Simulation summary

Within PET-OMat-S (machine-learned potential), CdHgZn₂S₄ (space group Amm2) is found to have a bulk modulus K of 59 GPa.
Within HSE06+D3(BJ), ordered GaSe₀.₅S₀.₅ (space group R3m) (-0.5% uniaxial strain along [1-100]) (remark: without LO-TO splitting) is found to have a highest-frequency Γ mode without LO–TO splitting of 360 1/cm. When unstrained GaSe0.5S0.5 (alloy, layered hexagonal, P63/mmc) is measured, the highest zone-centre phonon is 340 cm⁻¹ (Raman spectroscopy).
Fr₂LuAgI₃Br₃ (space group Fmm2) was studied in B3PW91, where its calculated band gap Eg equals 3.78 eV.
Within DFT (PBEsol), Sr₄Sb₂O (space group I4mm) (remark: doubtful) is found to have a static relative permittivity of 23.5.
Mg₂SnSiP₄ (space group I-4) was studied in DFT (PBEsol), where its static refractive index n(0) averaged over directions equals 3.025.
Within LAK, CsAsN₂ (space group Fd-3m) is found to have an atomic volume of 17.1 Å³/atom.
TaMo₃Se₇Te (space group P3m1) (at 4.5 GPa) was studied in DFT-LDA, where its atomic volume equals 18.8 Å³/atom.
Within r²SCAN+SOC, FeIr₂ (space group P-3m1) is found to have an average DOS within approximately ±0.4 eV of the Fermi level of 0.918 states/eV per atom, a largest local spin magnetic moment μ_spin of 2.988 μ_B and a magnitude of the largest atomic orbital magnetic moment of 0.075 μ_B.
Within PET-OMAD-S (machine-learned potential), B1 KBr is found to have a bulk modulus K of 15 GPa. When it is measured, the bulk modulus is 14.8 GPa (NaCl structure, 298 K, adiabatic).
Ti₃RuCN₃ (space group R3m) (on the lattice of Ti3NbCN3) was studied in DFT (PBEsol), where its average DOS within approximately ±0.2 eV of the Fermi level equals 0.499 states/eV per atom.
Within hybrid DFT (HSE06), RbNbS₃ (space group Amm2) is found to have an effective mass of electrons of 0.33 m0.
Ge4S2SeTe (space group Cm) (at 1 GPa) was studied in DFT (PBEsol), where its a-axis length equals 6.934 Å, its b equals 3.897 Å, its lattice parameter c equals 12.87 Å, its mass per unit volume equals 5.464 g/cm^3, its mean nearest-neighbour (NN) spacing equals 2.580 Å and its shortest center-to-vertex distance in the S coordination polyhedron equals 2.499 Å.
Bi₂STeCl₂ (space group P3m1) (-1% uniaxial strain along [0001]) was studied in HSE06+D3, where its atomic volume equals 31.0 Å³/atom.
Within HSEsol, KF₂ (space group R-3m) is found to have a calculated band gap Eg of 2.67 eV.
Fe₂PdPt (space group I-4m2) was studied in DFT (r2SCAN), where its average DOS within approximately ±0.4 eV of the Fermi level equals 0.734 states/eV per atom, its DOS spin polarization near EF equals -66.25 %, its maximum zone-centre phonon frequency ω_max of the modelled cell equals 228.5 1/cm, its largest local spin magnetic moment μ_spin equals 3.284 μ_B and its ΔH_mix relative to FePt (I41/amd) and FePd (I41/amd) equals -15.43 meV atom⁻¹.
Within r²SCAN+D3(BJ), CrB-type VB (space group Cmcm) (+2.4% biaxial strain in the (100) plane, other dimensions held) is found to have a calculated band gap Eg of 0.00 eV. In the lab, unstrained VB (Cmcm) shows a band gap of 0 eV (metallic, no gap).